Computed values

## Mo4Ta5 (space group P-3m1), Mo-site W (next to 8 Ta), 1/16 substitution
DFT-r2SCAN results
length of lattice vector a: 4.566 Å
length of lattice vector c: 8.377 Å
⟨d⟩ from the doped site to its 8 NNs: 2.781 Å
atomic volume change ΔΩ/Ω_0: 0.079 %

## Co3CuS8 (space group R-3), Co-site Mn, 1/6 substitution
DFT-PBEsol results
length of lattice vector a: 7.720 Å
length of lattice vector c: 9.445 Å
⟨d⟩ from the doped site to its 6 NNs: 2.231 Å
atomic volume change ΔΩ/Ω_0: -0.373 %

## AlN2Ti (space group P3m1)
DFT-PBEsol results
length of lattice vector a: 3.156 Å
length of lattice vector c: 5.225 Å
density: 3.790 g/cc
average distance from each atom to its closest neighbor: 1.920 Å
mean Ti–neighbor distance (4 nearest neighbors): 1.978 Å

## RhSb2Sr6 (space group P-62m)
DFT-r2SCAN results
length of lattice vector a: 8.778 Å
length of lattice vector c: 4.725 Å
density: 4.593 g/cc
average distance from each atom to its closest neighbor: 3.351 Å
minimum interatomic distance: 3.179 Å

## Au14InZn (space group P4/mmm)
DFT-r2SCAN results
length of lattice vector a: 5.830 Å
length of lattice vector c: 8.252 Å

## CuPtScSn (space group F-43m)
DFT-r2SCAN results
length of lattice vector a: 6.482 Å
density: 10.30 g/cc
average distance from each atom to its closest neighbor: 2.807 Å
mean Pt–neighbor distance (8 nearest neighbors): 2.807 Å

## CsTe (space group Pbam)
DFT-PBEsol results
length of lattice vector a: 6.030 Å
b: 11.40 Å
length of lattice vector c: 4.974 Å
density: 5.062 g/cc
average distance from each atom to its closest neighbor: 3.263 Å
mean Cs–neighbor distance (11 nearest neighbors): 3.900 Å
experiment: a = 6.128 Å (powder, Rietveld refinement, on the paper's own axes)

## Cd3MgTe4 (space group Pmm2), Cd-site Ga (site 1 of 2), 1/12 substitution
DFT-r2SCAN results
length of lattice vector a: 4.627 Å
b: 9.238 Å
length of lattice vector c: 6.533 Å
⟨d⟩ from the doped site to its 4 NNs: 2.802 Å
atomic volume change ΔΩ/Ω_0: 0.115 %

## AuBa6Pt2 (space group P-31m), Ba-site La, 1/18 substitution
DFT-r2SCAN results
length of lattice vector a: 8.015 Å
length of lattice vector c: 7.630 Å
⟨d⟩ from the doped site to its 3 NNs: 2.894 Å
atomic volume change ΔΩ/Ω_0: -1.151 %

## CCr2Ga MAX phase, Ga-site Mo, 1/8 substitution
DFT-PBEsol results
length of lattice vector a: 2.820 Å
length of lattice vector c: 12.52 Å
⟨d⟩ from the doped site to its 12 NNs: 2.729 Å
atomic volume change ΔΩ/Ω_0: 0.234 %

## PdSe (space group P42/mmc), As substituting for Se, 6.25% As
DFT-r2SCAN results
length of lattice vector a: 3.646 Å
length of lattice vector c: 6.550 Å
⟨d⟩ from the doped site to its 4 NNs: 2.396 Å
atomic volume change ΔΩ/Ω_0: -0.481 %

## Cr2PdTe4 (space group I41/amd)
DFT-r2SCAN results
length of lattice vector a: 7.986 Å
length of lattice vector c: 11.29 Å